r²SCAN gives Cu5U [F-43m] a ΔEf of 0.15 eV/atom.
r²SCAN gives BaSrGa4 [P2/m] a DOS near EF (about ±0.2 eV) of 0.410 states/eV per atom.
GGA-PBEsol gives Co6Ru [C2/m] ((100) plane strained biaxially by -0.5%) (remark: doubtful) a net magnetization of 1.26 μB/atom.
GGA-PBEsol predicts that Al2NiFe [P4/mmm] has a ΔEf of -0.54 eV/atom. As measured, AlFe0.5Ni0.5 (alloy, Pm-3m) has a formation enthalpy of -89 kJ/mol (high-temperature direct synthesis calorimetry).
MACE-MPA-0 (machine-learned potential) predicts that Ni6Pd2Pt [C2/m] has a K0 of 196 GPa.
LDA gives Hf2TaC2 [R-3m] a DOS near EF (about ±0.2 eV) of 0.683 states/eV per atom.
HSE predicts that PbInSb [R3m] (lattice fixed to that of InSnSb) has a calculated energy band gap of 0.00 eV.
MS2 gives In2GaN3 [Imm2] (remark: doubtful: the gap is so narrow that the bands may be crossed or inverted) a calculated direct gap Eg,dir of 0.016 eV.